Calculated properties

## Ba2CuNiO4 [C2/m], (001)-plane biaxial strain: -1%
LDA+U results
largest on-site spin moment: 0.579 Bohr magnetons

## BaMn2Bi2 [I4/mmm]
r2SCAN results
largest on-site spin moment: 4.382 Bohr magnetons
measured: ordered moment 3.83 μB (ThCr2Si2-type, single crystal, for Mn, 4 K, single-crystal neutron diffraction)

## cubic manganese hexafluorozirconate [Fm-3m]
PBE0 results
largest on-site spin moment: 4.488 Bohr magnetons

## AuO2F6 [P-1], at 2 GPa
r2SCAN+D3(BJ) results
largest on-site spin moment: 0.336 Bohr magnetons

## Cs2MoF5 [P4/mmm], (001)-plane biaxial strain: +0.75%
HSE06 results
remark: not the ground state
largest on-site spin moment: 1.966 Bohr magnetons
elastic strain energy: 0.285 meV atom⁻¹
average in-plane stress (tensile positive): 0.242 GPa

## Sr2FeTaO6 [Fm-3m]
r2SCAN results
remark: not the ground state
largest on-site spin moment: 4.077 Bohr magnetons

## NaCrTiS4 [Cm], at p = 5 GPa
HLE17 results
largest on-site spin moment: 3.223 Bohr magnetons

## GdGa3O6 [R3], -2.4% [0001] uniaxial strain
PBEsol+SOC results
largest on-site spin moment: 6.738 Bohr magnetons
largest orbital moment magnitude on any atom: 0.017 Bohr magnetons

## Li3CoO4 [Cmmm]
AM05+SOC results
remark: not the ground state
largest on-site spin moment: 1.121 Bohr magnetons
largest orbital moment magnitude on any atom: 0.028 Bohr magnetons

## CaNi4O8 [R-3m], -1% [0001] uniaxial strain
r2SCAN results
largest on-site spin moment: 1.686 Bohr magnetons
elastic strain energy: 0.461 meV atom⁻¹
uniaxial stress σ (positive in tension): -1.234 GPa

## CrWCl6 [R-3]
HISS results
remark: not the ground state
largest on-site spin moment: 2.759 Bohr magnetons

## BaIrPdO6 [P312], (0001)-plane biaxial strain: -0.8%
MS1 results
largest on-site spin moment: 1.400 Bohr magnetons
elastic strain energy: 1.397 meV atom⁻¹
average in-plane stress (tensile positive): -1.589 GPa

## NiSiO3 [R-3]
r2SCAN results
largest on-site spin moment: 1.680 Bohr magnetons

## Ba2Mn3As2O2 [I-4m2]
HSE06 results
largest on-site spin moment: 4.398 Bohr magnetons

## Li2MnSnSe4 [I-4], (001)-plane biaxial strain: +3%
PBEsol+U+SOC results
largest on-site spin moment: 4.571 Bohr magnetons
largest orbital moment magnitude on any atom: 0.006 Bohr magnetons

## ordered CuSn0.5Ge0.5O3 [Pmm2]
r2SCAN+D3(BJ) results
remark: not the ground state
largest on-site spin moment: 0.703 Bohr magnetons